Simulation summary

HfTaC (R3m) was studied in RPBE, where its calculated band-gap energy equals 0.00 eV.
In experiments on CdTe (F-43m), the volume is 34.01 Å³/atom (diffraction). NaCl-type cadmium telluride was studied in DFT (LDA), where its V/N equals 26.6 A^3/atom.
Within DFT (r2SCAN), vacancy-ordered double perovskite cesium hexachlorostannate(IV) (remark: doubtful) is found to have a hole effective mass mh* harmonically averaged over directions of 1.928 m_0.
SiSn (P63mc) was studied in rev-vdW-DF2, where its lowest zone-centre optic mode frequency (negative when imaginary) equals 48.30 cm^-1.
As measured, Si (Fd-3m) has a shear modulus of 63.7 GPa (diamond cubic, 300 K, square root of c44(c11-c12)/2 from single-crystal constants), a Young's modulus of 162 GPa, a C11 of 166 GPa (diamond, single crystal, pure), a C12 of 63.9 GPa (diamond, single crystal, pure), a C44 of 79.6 GPa (diamond, single crystal, pure) and a Poisson's ratio of 0.22 (298 K). diamond cubic silicon (Fd3̄m) was studied in GFN1-xTB (tight binding), where its arithmetic mean of the Voigt and Reuss shear moduli equals 46.81 GPa, its modulus of elasticity (Hill average) equals 118.4 GPa, its single-crystal elastic constant C11 equals 129.1 GPa, its single-crystal elastic constant C12 equals 61.46 GPa, its single-crystal elastic constant C44 equals 58.20 GPa and its Poisson's ratio (Hill) equals 0.265.
CrFeB8 (C2/m) was studied in DFT (PBE), where its V/N equals 7.4 A^3/atom.
BeSbSe₃ (R3̄) was studied in PET-OMAD-S+D3(BJ) (machine-learned potential), where its compression modulus equals 44 GPa.
PdAu (R3̄m) (ε_biax = +1.2% in the (101̄0) plane) was studied in DFT (PBEsol), where its a equals 2.798 Å, its c-axis length equals 13.88 Å, its theoretical density equals 15.86 g/cm³, its mean NN distance equals 2.798 Å, its min. Pd–1NN distance equals 2.798 Å and its longest Pd bond length in the first coordination shell equals 2.854 Å.
Within optB88-vdW, Ba₂AgSb (Fm3̄m) ((001)-plane biaxial strain: +3%, cell clamped out of plane) (remark: without LO-TO splitting) is found to have an ω_max(Γ) of 83 cm^-1.
Measurements on unstrained PbI2 (P-3m1) find a band gap of 2.6 eV (300 K). Within GW (G0W0@LDA), 2H-lead diiodide (ε_biax = -1.5% in the (0001) plane) is found to have a calculated minimum direct energy gap of 3.123 eV.
Within DFT (PBE), HfZrC2 (R-3m) (-2% biaxial strain in the (0001) plane) is found to have a V/N of 12.3 A^3/atom.
Within DFT (r2SCAN), SrPbGe₂O₆ (P4/mmm) (+1.5% [001] uniaxial strain) is found to have a V/N of 11.3 A^3/atom.
In the lab, HoB2 (P6/mmm) shows a net moment of 3 μB/atom (in a field of 5 T, at 2 K, by magnetisation, on a single crystal). AlB2-type holmium diboride (ε_biax = +2% in the (0001) plane) was studied in WC, where its total magnetic moment per atom equals 1.27 μB per atom.
In experiments on ZnO (P63mc), the volume is 11.90 Å³/atom (293 K, diffraction). wurtzite zinc(II) oxide (P6₃mc) was studied in DFT (LDA), where its V/N equals 11.5 A^3/atom.
Ga₂Sn (P6₃/mmc) was studied in DFT (PBEsol) (remark: doubtful), where its D(E) averaged from about 0.2 eV below to about 0.2 eV above EF equals 0.364 states/eV per atom and its ab-plane unscreened plasma frequency equals 8.967 eV.
Within PET-OMat-S (machine-learned potential), AgCrS₂ (silver chromium disulfide) (R3m) (ε_biax = -2% in the (0001) plane) is found to have an E_strain of 5.236 meV/atom and an avg. in-plane stress (+ = tension) of -2.329 GPa.
TaGa3 (I4/mmm) was studied in DFT (PBEsol), where its D(E) averaged from about 0.2 eV below to about 0.2 eV above EF equals 0.190 states/eV per atom.
Cs₂CdSeSO₆ (R3̄m) (R3̄m atomic arrangement with 100% mixed pairs) was studied in PBE0 (remark: doubtful: it includes the strain energy of another functional's geometry), where its energy difference ΔE with respect to the R3m ordered configuration equals 2.219 meV/atom.
ordered Ga₀.₅Al₀.₅As (Cc) was studied in GFN1-xTB (tight binding), where its energy difference ΔE with respect to the Cm ordered configuration equals 0.041 meV/atom.
Within PBE0@PBE, Rb₂Y₂S₃O (Pm) is found to have a calculated minimum direct energy gap of 4.055 eV.
Ba₂CrNiO₆ (P4/mmm) was studied in PET-OMat-S (machine-learned potential) (remark: doubtful: it relaxed to a cell whose proportions differ from the given one's by over 8%), where its lowest zone-centre optic mode frequency (negative when imaginary) equals -385.5 cm^-1.
In the lab, Mg0.5Zn0.5O (alloy, P63mc) shows a band gap of 4.5 eV (film). ordered Mg₀.₅Zn₀.₅O (Cm) was studied in hybrid DFT (HSE06), where its calculated minimum direct energy gap equals 3.553 eV.
θ-Ni2Si (P63/mmc) (at 10 GPa) was studied in DFT (PBE), where its D(E) averaged from about 0.2 eV below to about 0.2 eV above EF equals 0.536 states/eV per atom.
Si₂GeO₆ (C2) (-0.5% [010] uniaxial strain) was studied in optB88-vdW (remark: doubtful), where its hole effective mass mh* harmonically averaged over directions equals 3.572 m_0.
V2AlC MAX phase (P63/mmc) was studied in DFT (PBE), where its V/N equals 12.0 A^3/atom.
Hg₃Bi₂ (Pn3̄m) was studied in PET-OMAD-S (machine-learned potential), where its ΔEf equals 0.24 eV per atom.
Within DFT (PBEsol), AgInOS (R3m) (remark: without LO-TO splitting) is found to have an ω_max(Γ) of 327 cm^-1.
La₂GeBr₂ (R3̄m) was studied in hybrid DFT (HSE06), where its calculated band-gap energy equals 0.61 eV.
Within DFT (PBEsol), ordered Hf₀.₅Zr₀.₅Si (P2₁/c) is found to have a V/N of 17.0 A^3/atom.
Re₃Ir (I4/mmm) (ε_biax = +2% in the (001) plane) was studied in DFT (r2SCAN), where its D(E) averaged from about 0.2 eV below to about 0.2 eV above EF equals 0.771 states/eV per atom, its ⟨vF⟩ equals 5.542 10⁵ m/s, its E_strain equals 22.71 meV/atom and its avg. in-plane stress (+ = tension) equals 11.69 GPa.
In the lab, NaS (R-3m) at ambient pressure shows a volume of 26.23 Å³/atom (diffraction). α-sodium disulfide (under 1 GPa) was studied in DFT (PBE), where its V/N equals 22.1 A^3/atom.
Within DFT (PBE), TaNbSe₅ (Pm) is found to have a ΔEf of -0.40 eV per atom.